{"compound": "W2VCN2", "space_group": "C2, No. 5", "system": "at a pressure of 15 GPa", "method": "r²SCAN", "cell volume per atom [Å^3/atom]": 9}
{"compound": "tetragonal scheelite VBiO4", "system": "under biaxial strain of +3% in the (110) plane", "method": "optB88-vdW", "cell volume per atom [Å^3/atom]": 14, "experimental value": "unstrained VBiO4 (Pbcn): volume 13.51 Å³/atom (diffraction)"}
{"compound": "BaSbO3", "space_group": "R-3, No. 148", "system": "under biaxial strain of -1.5% in the (11-20) plane", "method": "SevenNet-0 (machine-learned potential)", "cell volume per atom [Å^3/atom]": 15}
{"compound": "MnNb3", "space_group": "Cmmm, No. 65", "method": "PET-OMat-S (machine-learned potential)", "cell volume per atom [Å^3/atom]": 17}
{"compound": "Ga2Ba2O5", "space_group": "C2/m, No. 12", "method": "PET-OMAD-S (machine-learned potential)", "cell volume per atom [Å^3/atom]": 15}
{"compound": "PtPdCr6N2", "space_group": "Fm-3m, No. 225", "method": "LDA", "cell volume per atom [Å^3/atom]": 11}
{"compound": "gahnite (Al2ZnO4)", "system": "under biaxial strain of -2% in the (110) plane", "method": "optB88-vdW", "cell volume per atom [Å^3/atom]": 10, "experimental value": "unstrained Al2ZnO4 (Fd-3m): volume 9.44 Å³/atom (diffraction)"}
{"compound": "Ag8Mn", "space_group": "I4/mmm, No. 139", "method": "HSE", "remark": "not the ground state", "cell volume per atom [Å^3/atom]": 18}
{"compound": "AlPtZr", "space_group": "P-62m, No. 189", "method": "HSE", "cell volume per atom [Å^3/atom]": 18}
{"compound": "NbCo2Si2", "space_group": "I4/mmm, No. 139", "method": "HSE", "cell volume per atom [Å^3/atom]": 12}
{"compound": "LiNaRb2Se2", "space_group": "P-4m2, No. 115", "method": "r²SCAN", "cell volume per atom [Å^3/atom]": 29}
{"compound": "Hg3MgTe4", "space_group": "P-43m, No. 215", "method": "r²SCAN", "cell volume per atom [Å^3/atom]": 35}
{"compound": "In4P2AsSb", "space_group": "P-4m2, No. 115", "method": "LDA", "cell volume per atom [Å^3/atom]": 27}
{"compound": "ZnMg5O6", "space_group": "P-4m2, No. 115", "system": "at a pressure of 1.5 GPa", "method": "PET-OMAD-S (machine-learned potential)", "cell volume per atom [Å^3/atom]": 14}
{"compound": "stannite SnCdAg2Se4", "system": "under biaxial strain of +4.5% in the (110) plane", "method": "r²SCAN", "cell volume per atom [Å^3/atom]": 29}
{"compound": "HfSH2", "space_group": "R3m", "method": "TM", "cell volume per atom [Å^3/atom]": 11}